hexagonal Co3TiS5 in P-6m2, hexagonal / r2SCAN+rVV10 / largest atomic moment: 2.07 μB / magnetisation: 0.00 T / size of the spin polarisation at Fermi level: 0.00 % / lead of parallel spins over the best other order: -60 meV per magnetic atom
tetragonal Co3WN5 in I4/mmm, tetragonal / r2SCAN (remark: the magnetic order is undecided) / largest atomic moment: 1.43 μB / magnetisation: 0.00 T / size of the spin polarisation at Fermi level: 0.00 % / lead of parallel spins over the best other order: -3 meV per magnetic atom
CrTe in Fm-3m / r2SCAN+rVV10 / largest atomic moment: 3.84 μB / magnetisation: 1.01 T / size of the spin polarisation at Fermi level: 100 % / lead of parallel spins over the best other order: 45.9 meV per magnetic atom [experiment: CrTe (NiAs type, P63/mmc): ordered moment = 2.45 μB (for Cr); CrTe (rock salt, Fm-3m): saturation magnetisation = 0.0151 T (along [111], 300 K, approximate, 50 nm film on MgO(111), SQUID magnetometry)]
hexagonal CoFeIn2AlO7 in P6_3mc, hexagonal / r2SCAN+U / largest atomic moment: 3.81 μB / magnetisation: 0.00 T / lead of parallel spins over the best other order: -119 meV per magnetic atom
tetragonal TaMoO4 in P-42_1m, tetragonal / r2SCAN+U / largest atomic moment: 1.72 μB / magnetisation: 0.00 T / lead of parallel spins over the best other order: -8 meV per magnetic atom
cubic Fe3InN in Pm-3m, cubic / r2SCAN / largest atomic moment: 2.29 μB / magnetisation: 0.00 T / size of the spin polarisation at Fermi level: 0.00 % / lead of parallel spins over the best other order: -14 meV per magnetic atom
monoclinic BaHf5Sn3 in C2/m, monoclinic / r2SCAN / largest atomic moment: 0.40 μB / magnetisation: 0.00 T / size of the spin polarisation at Fermi level: 0.00 % / lead of parallel spins over the best other order: -14 meV per magnetic atom
cubic iron(III) iodide in Fd-3m, cubic / r2SCAN+U+rVV10 / largest atomic moment: 3.82 μB / magnetisation: 0.00 T / lead of parallel spins over the best other order: -110 meV per magnetic atom
monoclinic Mn2Sc2S5 in C2/m, monoclinic / r2SCAN+rVV10 / largest atomic moment: 4.04 μB / magnetisation: 0.00 T / lead of parallel spins over the best other order: -170 meV per magnetic atom
tetragonal Mo3MnC in P4/nmm, tetragonal / r2SCAN / largest atomic moment: 2.94 μB / magnetisation: 0.00 T / size of the spin polarisation at Fermi level: 0.00 % / lead of parallel spins over the best other order: -198 meV per magnetic atom
rhombohedral Mn4GaGe3 in R3, rhombohedral / r2SCAN / largest atomic moment: 3.31 μB / magnetisation: 0.00 T / size of the spin polarisation at Fermi level: 0.00 % / lead of parallel spins over the best other order: -14.1 meV per magnetic atom
TlCuFe2Se2S2 in Ccc2 / r2SCAN / largest atomic moment: 3.31 μB / magnetisation: 0.00 T / lead of parallel spins over the best other order: -403 meV per magnetic atom
Fe2Co3Ge in P-3m1 / r2SCAN / largest atomic moment: 3.14 μB / magnetisation: 1.84 T / size of the spin polarisation at Fermi level: 71 % / lead of parallel spins over the best other order: 99 meV per magnetic atom
beta-Fe2O(PO4) / r2SCANh / largest atomic moment: 3.80 μB / magnetisation: 0.00 T / lead of parallel spins over the best other order: -57 meV per magnetic atom [experiment: Fe2O(PO4) (Pnma): ordered moment = 4.22 μB (for Fe, the larger of two iron sites, at 12.1 K)]
triclinic CaNiMoO6 in P-1, triclinic / r2SCAN+U (remark: the magnetic order is undecided) / largest atomic moment: 1.51 μB / magnetisation: 0.11 T / size of the spin polarisation at Fermi level: 100 % / lead of parallel spins over the best other order: 0.0 meV per magnetic atom
monoclinic Zr5GaBi in Pm, monoclinic / r2SCAN (remark: the magnetic order is undecided) / largest atomic moment: 0.23 μB / magnetisation: 0.01 T / size of the spin polarisation at Fermi level: 2 % / lead of parallel spins over the best other order: 0.0 meV per magnetic atom
monoclinic LiMnOsTcO6 in C2, monoclinic / r2SCAN+U / largest atomic moment: 4.14 μB / magnetisation: 0.56 T / lead of parallel spins over the best other order: 4 meV per magnetic atom
rhombohedral MoRe7Fe4 in R3m, rhombohedral / r2SCAN / largest atomic moment: 2.69 μB / magnetisation: 0.00 T / size of the spin polarisation at Fermi level: 0.00 % / lead of parallel spins over the best other order: -68 meV per magnetic atom
tetragonal Mg2Ti3 in I4/mmm, tetragonal / r2SCAN (remark: the magnetic order is undecided) / largest atomic moment: 1.09 μB / magnetisation: 0.00 T / size of the spin polarisation at Fermi level: 0.00 % / lead of parallel spins over the best other order: -2 meV per magnetic atom
monoclinic Mo3O5 in P2_1/c, monoclinic / r2SCAN+U / largest atomic moment: 1.64 μB / lead of parallel spins over the best other order: -134 meV per magnetic atom
PdGa2O3 in P2/m / r2SCAN (remark: the magnetic order is undecided) / largest atomic moment: 0.28 μB / magnetisation: 0.00 T / size of the spin polarisation at Fermi level: 0.00 % / lead of parallel spins over the best other order: -2 meV per magnetic atom
ReFeNi2 in Pmmn / r2SCAN (remark: the magnetic order is undecided) / largest atomic moment: 3.01 μB / magnetisation: 0.94 T / size of the spin polarisation at Fermi level: 44 % / lead of parallel spins over the best other order: 2 meV per magnetic atom
CoGaSb2 in Cmcm / r2SCAN+rVV10 (remark: the magnetic order is undecided) / largest atomic moment: 1.01 μB / magnetisation: 0.12 T / size of the spin polarisation at Fermi level: 25 % / lead of parallel spins over the best other order: 2 meV per magnetic atom
orthorhombic VPd2 in Pnma, orthorhombic / r2SCAN / largest atomic moment: 1.91 μB / magnetisation: 0.00 T / size of the spin polarisation at Fermi level: 0.00 % / lead of parallel spins over the best other order: -82 meV per magnetic atom